When ICN (R3m) is measured, the formation enthalpy is 38.3 kcal/mol (298 K, alkaline hydrolysis calorimetry). Calculations on C₃I₃N₃ (R-3c) with LDA (remark: doubtful: it includes the strain energy of another functional's geometry) yield a formation energy of 0.07 eV/atom. Calculations on Ga₂SrBaF₁₀ (Imm2) with HSE06+BSE yield a binding energy of the lowest direct exciton of 1.849 eV, an energy of the lowest bright exciton of 5.864 eV and a refractive index at 589 nm with excitons of 1.483. With WC, we obtain for Nb3Si5C8 (P3m1) a density of states within about 0.4 eV of the Fermi level of 0.350 states/eV per atom. When CdIn2O4 (Fd-3m) at ambient pressure is measured, the volume is 13.75 Å³/atom (diffraction). Calculations on cubic spinel cadmium indium oxide (at p = 4 GPa) with SevenNet-l3i5 (machine-learned potential) yield a volume of 14.1 Å³/atom. Calculations on SrRb₂F₂I₂ (I4/mmm) (constrained to the Rb₂CaF₂I₂ lattice) with GGA-PBEsol yield a hole mass (harmonic mean over directions) of 0.893 m_e, a shear modulus (Hill average) of 16.33 GPa, a Young's modulus (Hill average) of 41.55 GPa, an elastic constant C11 of 77.64 GPa and an elastic constant C12 of 30.70 GPa. With r²SCAN, we obtain for Ti5Fe4Ni (P4/mmm) a bulk modulus of 199 GPa. With PET-OMat-S (machine-learned potential), we obtain for PtPdFeMg (Pmm2) a transverse speed of sound in a polycrystal of 2.299 km/s and an elastic Debye temperature of 310.8 K. Calculations on Pb4SnSe2Te3 (R3m) with GFN1-xTB (tight binding) yield a bulk modulus of 98 GPa.